Formula, Symmetry, Case, observed, Theory, Remark, Result
CdSnO2, I4mm, -, -, PBE+D3(BJ), doubtful, average ε_∞ 6.079; long-wavelength index of refraction (isotropic average) 2.466
B1 KF, -, -, "electronic permittivity = 1.85, refractive index = 1.352 (cubic)", LDA, -, average ε_∞ 2.097; long-wavelength index of refraction (isotropic average) 1.448; birefringence n_∥ − n_⊥ relative to the optic axis 0.000
layered NbLiO₂, -, -, -, PBEsol, -, average ε_∞ 8.616
InGaCdO4, R3m, -, -, PBE, doubtful, average ε_∞ 5.532; long-wavelength index of refraction (isotropic average) 2.352
wurtzite CdS, P63mc, -2.4% biaxial strain in the (0001) plane, "unstrained CdS (wurtzite, P63mc): electronic permittivity = 5.4, refractive index = 2.506 (at 589 nm, 293 K)", PBEsol, doubtful, average ε_∞ 6.539; long-wavelength index of refraction (isotropic average) 2.557
BN, F4̄3m, -, electronic permittivity = 4.5 (zincblende), PBEsol, -, average ε_∞ 4.637
B2 NaBr, -, -, "NaBr (Fm-3m): refractive index = 1.642 (at 589 nm); NaBr (rocksalt, Fm-3m): electronic permittivity = 2.6 (long-wavelength electronic)", PBE, -, average ε_∞ 3.150; long-wavelength index of refraction (isotropic average) 1.775; birefringence n_∥ − n_⊥ relative to the optic axis 0.000
Zn₂CaS₂Te, Imm2, -, -, PBE, doubtful, average ε_∞ 5.969; long-wavelength index of refraction (isotropic average) 2.443